Computed values

rhombohedral ordered CoGe0.625Si0.375 [R3, no. 146], +6.75% shear, axes [0001] and [1-100]
functional: PBE
theoretical bandgap: 0.0 eV

CdSnO2 [P4/nmm]
functional: rVV10
electron band mass: 0.56 mₑ

monoclinic Sc7Cl10 [C2/m, no. 12], -0.5% (001) biaxial strain
functional: PBEsol
lattice parameter along the a axis: 18.69 Å
b: 3.481 Å
lattice parameter c: 12.25 Å
ρ_calc: 2.791 g cm⁻³
average nearest-neighbor distance ⟨dNN⟩: 2.502 Å
shortest center-to-vertex distance in the Sc coordination polyhedron: 2.421 Å
expt.: Sc7Cl10 (C2/m): a = 18.62, b = 3.537, c = 12.25 Å (single crystal, single-crystal X-ray diffraction, on the paper's own axes)

monoclinic ordered Ta0.5Nb0.5GeSi [Cm, no. 8]
functional: PBEsol
total density of states (TDOS) at EF: 0.285 states/eV per atom

ZrS2, two-dimensional crystal, uniaxially strained by -0.75% along a shortest lattice vector
functional: r2SCAN
E_strained − E_unstrained: 0.599 meV/atom
in-plane uniaxial stress (+ tensile, − compressive): -0.608 N/m

cubic Na3OCl [Pm-3m, no. 221], +2% (111) biaxial strain
functional: PET-OMAD-S (machine-learned potential)
V/N: 19 Å3/atom
expt.: unstrained Na3OCl (Pm-3m): volume 18.18 Å³/atom (diffraction)

tetragonal CSiO4 [I-4, no. 82]
functional: HSEsol
theoretical minimum direct band gap: 9.078 eV

ZrVP2Cl2, two-dimensional crystal
functional: revPBE
average DOS within approximately ±0.2 eV of the Fermi level: 0.567 states/eV per atom
spin polarization P close to the Fermi level: 84.48 %
largest on-site spin moment: 0.861 μ_B

monoclinic Ga2ScBN4 [Pm, no. 6]
functional: vdW-DF
theoretical minimum direct band gap: 2.729 eV

triclinic NiNb2O6 [P-1, no. 2], at the lattice parameters of NiV2O6
functional: HSE06
theoretical bandgap: 3.1 eV
expt.: unstrained NiNb2O6 (columbite-type orthorhombic, Pbcn): band gap 2.2 eV

trigonal ordered CuIn0.5Ga0.5O2 [P-3m1, no. 164]
functional: PBE
Hill-averaged shear modulus GH: 41.66 GPa
isotropic Young's modulus in the Voigt–Reuss–Hill (VRH) scheme: 112.9 GPa
c11: 171.5 GPa
c12: 78.17 GPa
c13: 94.89 GPa

Cu6PAs [P4/mmm]
functional: PET-OMAD-S (machine-learned potential)
V/N: 12 Å3/atom

tetragonal Mn5CdS [P4/mmm, no. 123]
functional: r2SCAN
remark: doubtful: it includes the strain energy of another functional's geometry
ΔHf: 0.1 eV/atom

rhombohedral ordered ZnSe0.2Te0.8 [R3m, no. 160]
functional: MACE-MPA-0 (machine-learned potential)
V/N: 29 Å3/atom

hexagonal WSbF [P-6m2, no. 187]
functional: LAK
remark: doubtful
average DOS within approximately ±0.2 eV of the Fermi level: 0.691 states/eV per atom

orthorhombic SbSeI [Pnma, no. 62], +0.5% axial strain in the [100] direction
functional: PBE+D3(BJ)
E_strained − E_unstrained: 0.056 meV/atom
uniaxial normal stress (compression negative): 0.140 GPa